{"compound": "NaLi2Nb3Rh3In3", "space_group": "Imm2, #44", "method": "DFT (LDA)", "remark": "doubtful: it includes the strain energy of another functional's geometry", "E_f [eV atom⁻¹]": -0.28}
{"compound": "Sc8BiSb3S4", "space_group": "Fmm2, #42", "method": "vdW-DF3-opt2", "E_f [eV atom⁻¹]": -1.45}
{"compound": "Nb2VGe6", "space_group": "C222, #21", "method": "PET-OMat-S (machine-learned potential)", "E_f [eV atom⁻¹]": -0.27}
{"compound": "ordered LaP0.2As0.8", "space_group": "Immm, #71", "method": "DFT-PBEsol", "E_f [eV atom⁻¹]": -1.54}
{"compound": "As2Se3", "space_group": "Pnma", "method": "SOGGA", "remark": "doubtful: it includes the strain energy of another functional's geometry", "E_f [eV atom⁻¹]": -0.09, "observed": "As2Se3 (P21/c): formation enthalpy = -85.9 kJ/mol, or -0.178 eV per atom (at 298 K, by fluorine combustion calorimetry)"}
{"compound": "Ba4AgIn", "space_group": "P4/mmm, #123", "method": "DFT (r2SCAN)", "E_f [eV atom⁻¹]": -0.28}
{"compound": "ordered Hf0.5Ti0.5IrNi2Ge2", "space_group": "I4mm, #107", "method": "SevenNet-0 (machine-learned potential)", "E_f [eV atom⁻¹]": -0.49}
{"compound": "FeN2", "space_group": "Pnnm, #58", "method": "DFT-PBEsol", "E_f [eV atom⁻¹]": -0.04}
{"compound": "InAl2NP2", "space_group": "Imm2, #44", "method": "DFT (r2SCAN)", "E_f [eV atom⁻¹]": -0.67}
{"compound": "Ba2GeO4", "space_group": "P21/m, #11", "method": "DFT (LDA)", "remark": "doubtful: it includes the strain energy of another functional's geometry", "E_f [eV atom⁻¹]": -2.68}
{"compound": "Mg2LaInSi", "space_group": "I4mm", "method": "mBEEF", "remark": "doubtful: it includes the strain energy of another functional's geometry", "E_f [eV atom⁻¹]": -0.42}
{"compound": "Ca2LaAg2Ge2", "space_group": "R-3m, #166", "method": "vdW-DF3-opt2", "remark": "doubtful: it includes the strain energy of another functional's geometry", "E_f [eV atom⁻¹]": -0.52}
{"compound": "B2 ZrCo", "method": "SevenNet-l3i5 (machine-learned potential)", "remark": "not the ground state", "E_f [eV atom⁻¹]": -0.30, "observed": "formation enthalpy = -71.6 kJ/mol, or -0.371 eV/atom (298 K, direct synthesis calorimetry)"}
{"compound": "BaS2O", "space_group": "Aea2", "method": "hybrid DFT (HSE06)", "E_f [eV atom⁻¹]": -1.17}
{"compound": "Ti4Hf3C3N4", "space_group": "I4mm, #107", "method": "PET-MAD-S 1.6 (machine-learned potential)", "E_f [eV atom⁻¹]": -1.58}
{"compound": "ordered Zr0.5Ti1.5Ge", "space_group": "I4mm, #107", "method": "DFT-PBEsol", "E_f [eV atom⁻¹]": -0.72}
{"compound": "Ca2ZnO3", "space_group": "Immm, #71", "method": "DFT-PBEsol", "E_f [eV atom⁻¹]": -2.45}
{"compound": "LiMgLa2Au4Zn4", "space_group": "C2/m", "method": "DFT (r2SCAN)", "E_f [eV atom⁻¹]": -0.61}
{"compound": "LaAuAl", "space_group": "Imm2, #44", "method": "PET-MAD-S 1.6 (machine-learned potential)", "E_f [eV atom⁻¹]": -0.83}
{"compound": "V3GaO8", "space_group": "Cm, #8", "method": "DFT (r2SCAN)", "E_f [eV atom⁻¹]": -2.46}
{"compound": "Pb4SnSSe4", "space_group": "C2/m, #12", "method": "MS-PBEl", "remark": "doubtful: it includes the strain energy of another functional's geometry", "E_f [eV atom⁻¹]": -0.45}
{"compound": "NaMg2AlSe4", "space_group": "I-42m, #121", "method": "MACE-MPA-0 (machine-learned potential)", "E_f [eV atom⁻¹]": -1.14}
{"compound": "Zr6FeCo5", "space_group": "Cmmm, #65", "method": "DFT-PBEsol", "E_f [eV atom⁻¹]": -0.29}
{"compound": "CaV2B6", "space_group": "Immm", "method": "hybrid DFT (HSE06)", "E_f [eV atom⁻¹]": -0.61}
{"compound": "La4RuZn2", "space_group": "C2/m, #12", "method": "hybrid DFT (HSE06)", "remark": "doubtful: it includes the strain energy of another functional's geometry", "E_f [eV atom⁻¹]": -0.29}
{"compound": "ZrNi3Zn2", "space_group": "P-3m1, #164", "method": "AM05", "remark": "doubtful: it includes the strain energy of another functional's geometry", "E_f [eV atom⁻¹]": -0.36}
{"compound": "Zr6RuSe2", "space_group": "P-62m, #189", "method": "rMS-RPBEl", "E_f [eV atom⁻¹]": -0.72}
{"compound": "Ca4AgCuN2", "space_group": "Amm2, #38", "method": "DFT (r2SCAN)", "E_f [eV atom⁻¹]": -0.63}
{"compound": "Ta3MoAs3P", "space_group": "Cm, #8", "method": "hybrid DFT (HSE06)", "remark": "doubtful: it includes the strain energy of another functional's geometry", "E_f [eV atom⁻¹]": -0.69}
{"compound": "YVO4", "space_group": "I41/amd", "method": "DFT (LDA)", "remark": "doubtful: it includes the strain energy of another functional's geometry", "E_f [eV atom⁻¹]": -3.36}
{"compound": "TiTaMo2", "space_group": "Cmcm", "method": "TM", "remark": "doubtful: it includes the strain energy of another functional's geometry", "E_f [eV atom⁻¹]": -0.10}
{"compound": "SrCuGaN", "space_group": "P4/nmm, #129", "method": "DFT-PBEsol", "E_f [eV atom⁻¹]": -0.46}